crystal & space group & theory & volume [Å3/atom] & experimental value \\
\hline
Ti2AlC MAX phase & P63/mmc & PBE0 & 13.7 & - \\
calcite-type CCdO₃ & - & revPBE & 12.4 & volume = 11.39 Å³/atom (diffraction) \\
TmFeO3 & Pnma & HSEsol & 10.6 & volume = 11.10 Å³/atom (diffraction) \\
211 MAX phase AlCTa₂ & - & AM05 & 14.1 & - \\
Al₃F₁₄Na₅ & P4/mnc & vdW-DF-cx & 11.9 & volume = 11.63 Å³/atom (diffraction) \\
L10 MnPt & - & r2SCAN+D3 & 14.5 & volume = 14.66 Å³/atom (diffraction) \\
K & Im-3m & optB86b-vdW & 70.1 & volume = 75.62 Å³/atom (diffraction) \\
CsMnBr3 & P63/mmc & DFT-HSE06 & 34.6 & volume = 32.76 Å³/atom (diffraction) \\
A15 IrNb₃ & - & vdW-DF3-opt2 & 16.9 & volume = 16.92 Å³/atom (diffraction) \\
CsSbS2 & P21/c & rev-vdW-DF2 & 32.2 & volume = 32.64 Å³/atom (diffraction) \\
BaGa2Ge2O8 & P21/c & DFT-PBEsol & 15.7 & volume = 15.61 Å³/atom (diffraction) \\
IrO₂ & P4₂/mnm & MACE-MPA-0 (a learned potential that was trained on PBE), at its own relaxed structure and not DFT's & 11.1 & volume = 10.68 Å³/atom (diffraction) \\
demicheleite-(I) (BiIS) & Pnma & vdW-DF3-opt2 & 30.4 & volume = 29.62 Å³/atom (diffraction) \\
P-phase NaNbO3 & Pbcm & r2SCAN+rVV10 & 11.7 & volume = 11.89 Å³/atom (diffraction) \\
δ-CsI₃Sn & - & DFT (LDA) & 40.1 & volume = 43.59 Å³/atom (300 K, diffraction) \\
MnNi & P4/mmm & r2SCAN0 & 12.9 & volume = 11.89 Å³/atom (diffraction) \\